intermetallic AgSn (No. 221), at the lattice parameters of AgPb | MACE-MPA-0 (machine-learned potential) (remark: without LO-TO splitting) | maximum zone-center phonon frequency (no LO-TO splitting): 53 cm⁻¹
lithium chromium titanium oxide LiCrTiO4 (No. 74), +1.6% (010) biaxial strain | MACE-MPA-0 (machine-learned potential) | cell volume per atom: 11.0 A^3/atom
CuTe2Br, sheet, on the lattice of CuTe2Cl | GGA-PBEsol | average nearest-neighbor distance ⟨dNN⟩: 2.469 Å | thickness between the outermost atoms: 3.157 Å | mean Br-site bond distance (CN = 2): 2.431 Å
magnesium nickel chromium oxide MgNiCr4O8 (No. 216) | rSCAN | calculated E_gap: 0.00 eV
brookite TiO2 (No. 61) | GGA-PBEsol | bulk modulus B: 212 GPa [experiment: TiO2 (tetragonal): bulk modulus = 206 GPa (polycrystal, 293 K)]
In3GaTe2Se2 (No. 156) | PET-OMAD-S+D3(BJ) (machine-learned potential) | bulk modulus B: 33 GPa
ZrSi7C8 (No. 156) | GGA-PBE | mass density: 3.551 g/cm³ | average nearest-neighbor distance ⟨dNN⟩: 1.921 Å | unit-cell parameter a: 3.146 Å | c lattice constant: 20.95 Å | mean Zr-site bond distance (CN = 4): 2.128 Å
cubic perovskite SrZrO3 | LDA | cell volume per atom: 13.8 A^3/atom [experiment: SrZrO3 (Pnma): volume = 13.79 Å³/atom (diffraction)]